Simulation summary

crystal; symmetry; theory; remark; result; measured
La2SrCs4As4; I222; the learned potential PET-MAD, at its own relaxed structure and not DFT's; -; "volume V after geometry optimisation with a machine-learned force field 42.70 Å^3/atom; MLIP formation energy (MLIP-relaxed structures) -0.993 eV atom⁻¹; formation energy with respect to competing phases, with relaxations and energies from the same ML interatomic potential 98 meV/atom"; -
NaLi8NSe3; Pm-3m; HSE; -; calculated smallest direct gap 3.18 eV; -
AlSrF5; C2/c; r²SCAN; -; E_f -4.01 eV atom⁻¹; -
Cu2Pd3F10; P21/c; r²SCANh; -; E_f -1.67 eV atom⁻¹; -
OsYSi; Pnma; r²SCAN; -; bulk modulus B0 155 GPa; -
3R beta-CuSCN; -; r²SCANh; -; "calculated smallest direct gap 3.51 eV; density 2.94 g/cm³; decomposition energy ΔEd (compound minus competing phases) 271 meV/atom"; "CuSCN (phase not stated): density 2843 kg/m³ (298 K); CuSCN (rhombohedral beta-CuSCN, R3m): smallest direct gap 3.84 eV (film, UV-vis absorption)"
CoRhGe2; Pmn21; r²SCAN; -; "rigidity modulus 75 GPa; Young's modulus E 195 GPa"; -
LuTaO4; P21212; r²SCANh; -; E_f -3.46 eV atom⁻¹; -
PtPdNa4O4; Pmmm; r²SCAN; -; volume 13.5 Å^3/atom; -
Al2RhB; P6_3/mmc; GGA-PBE; -; magnetic moment 0.00 μB/atom; -
Na6Si2O7; P1; HSE; -; calculated smallest direct gap 4.83 eV; -
YbBeGe; P4/nmm; r²SCAN; -; volume 17.7 Å^3/atom; -
Ba2P2S6; P2_1/c; PBEsol, harmonic; -; "PBEsol frequency of the lowest zone-center optical mode (imaginary given as negative) 51 cm⁻¹; GGA-PBEsol frequency of the top Gamma-point phonon excluding the LO shift 596 cm⁻¹; PBEsol-calculated frequency of the lowest-lying cell-doubling phonon (negative for an unstable mode) 31 cm⁻¹; most negative imaginary-mode wavenumber calculated with the PBEsol functional (0 if none) 0 cm⁻¹; PBEsol highest phonon frequency ω_max 611 cm⁻¹; ⟨ωph⟩ from PBEsol 233 cm⁻¹"; -
KPd2Ge2; I4/mmm; r²SCAN; -; "density 6.43 g/cm³; E_coh per atom 3.74 eV atom⁻¹; density of states at the Fermi level 0.435 per eV per atom"; -
Mg3Tm; P6_3/mmc; r²SCAN; 4f moments left out; magnetic moment 0.00 μB/atom; -
Na4TeO5; P-1; GGA-PBE; -; calculated band gap 1.99 eV; -